Computed values

According to PET-MAD-S 1.6 (machine-learned potential), tetragonal Tl2GeS (space group I-42d, #122) has an average volume per atom of 30 A^3/atom.
According to DFT-PBEsol, tetragonal WFe2Ni (space group I4/mmm, #139) has an average volume per atom of 12 A^3/atom.
At the r²SCAN+SOC level, monoclinic LaY3Sb2Se2 (space group Pm, #6) (ε_biax = -1.5% in the (100) plane) shows an average volume per atom of 28 A^3/atom.
According to DFT (LDA), trigonal InGa3P3Sb (space group P3m1, #156) has an average volume per atom of 23 A^3/atom.
According to SevenNet-l3i5 (machine-learned potential), tetragonal ScZrTaO6 (space group P42nm, #102) has an average volume per atom of 13 A^3/atom.
At the PET-MAD-S 1.6+D3(BJ) (machine-learned potential) level, triclinic GaBr2I (space group P-1, #2) shows an average volume per atom of 35 A^3/atom.
According to DFT-HSE06, trigonal Rb2NaAlF6 (space group P-3m1, #164) has an average volume per atom of 18 A^3/atom.
At the DFT-PBEsol level, cubic CoNi3S4 (space group P-43m, #215) shows an average volume per atom of 16 A^3/atom.
In experiments on Ba2In2O5 (Ima2), the volume is 16.97 Å³/atom (diffraction). According to MS-B86bl, orthorhombic Ba2In2O5 has an average volume per atom of 18 A^3/atom.
At the PET-MAD-S 1.6 (machine-learned potential) level, tetragonal Sc4AuGa3 (space group P4/mmm, #123) shows an average volume per atom of 19 A^3/atom.
According to DFT-r2SCAN, tetragonal V2PdCu (space group P4/mmm, #123) has an average volume per atom of 13 A^3/atom.
At the DFT-PBEsol level, TiZr2 (space group P6/mmm) shows an average volume per atom of 20 A^3/atom.
At the LAK level, tetragonal GaAl4P2As3 (space group I-4m2, #119) (uniaxial strain ε = +1.5% along [110]) shows an average volume per atom of 23 A^3/atom.
According to DFT-HSE06, orthorhombic CrNi2 (space group Cmcm, #63) has an average volume per atom of 10 A^3/atom.
At the r²SCAN+D3(BJ) level, hexagonal HgP2 (space group P63/mmc, #194) shows an average volume per atom of 22 A^3/atom.
According to DFT-PBEsol, Heusler TiPd2In has an average volume per atom of 16 A^3/atom.
At the PET-OMAD-S (machine-learned potential) level, hexagonal YZrSnC (space group P-6m2, #187) shows an average volume per atom of 19 A^3/atom.
According to DFT-PBEsol, SbAlNP (space group P2221) has an average volume per atom of 18 A^3/atom.
According to DFT-PBEsol, Ga2Al2N3P (space group Cmm2) has an average volume per atom of 13 A^3/atom.
In the lab, unstrained NiFe (P4/mmm) shows a volume of 11.49 Å³/atom (diffraction). At the DFT-PBEsol level, tetrataenite (NiFe) (uniaxial strain ε = -3% along [100]) shows an average volume per atom of 11 A^3/atom.
According to DFT-PBEsol, K3BiF6 (space group R3) has an average volume per atom of 20 A^3/atom.
According to DFT-r2SCAN, orthorhombic HfTaCoNi (space group Amm2, #38) has an average volume per atom of 15 A^3/atom.
In the lab, GaN (P63mc) shows a volume of 11.52 Å³/atom (diffraction). At the r²SCAN+rVV10 level, wurtzite GaN (space group P63mc, #186) shows an average volume per atom of 11 A^3/atom.
At the DFT (LDA) level, orthorhombic Ti3TaIr2 (space group Cmmm, #65) shows an average volume per atom of 15 A^3/atom.
Experiment gives TiO2 (I41/amd) a volume of 11.36 Å³/atom (diffraction). According to Buckingham (force field), anatase TiO2 (space group I41/amd, #141) has an average volume per atom of 11 A^3/atom.
Experimentally, NiSi2 (Fm-3m) has a volume of 13.17 Å³/atom (diffraction). At the DFT-r2SCAN level, NiSi2 (space group Pnnm) shows an average volume per atom of 13 A^3/atom.
At the DFT-PBEsol level, Ge5Sn (space group I-4m2) shows an average volume per atom of 25 A^3/atom.
According to DFT-PBEsol, rhombohedral Zn2ScGa3O8 (space group R-3m, #166) has an average volume per atom of 11 A^3/atom.
At the DFT-PBEsol level, rhombohedral TlInBi2S4 (space group R-3m, #166) (2/2 SL) shows an average volume per atom of 25 A^3/atom.
According to DFT-PBEsol, tetragonal HfAlC2 (space group P4/mmm, #123) (uniaxial strain ε = +2.4% along [001]) has an average volume per atom of 11 A^3/atom.
At the SevenNet-l3i5 (machine-learned potential) level, Sc4Sb3Se (space group Pmm2) shows an average volume per atom of 25 A^3/atom.
According to PET-OMat-S (machine-learned potential), VFeB2 (space group Amm2) (at 10 GPa) has an average volume per atom of 8 A^3/atom.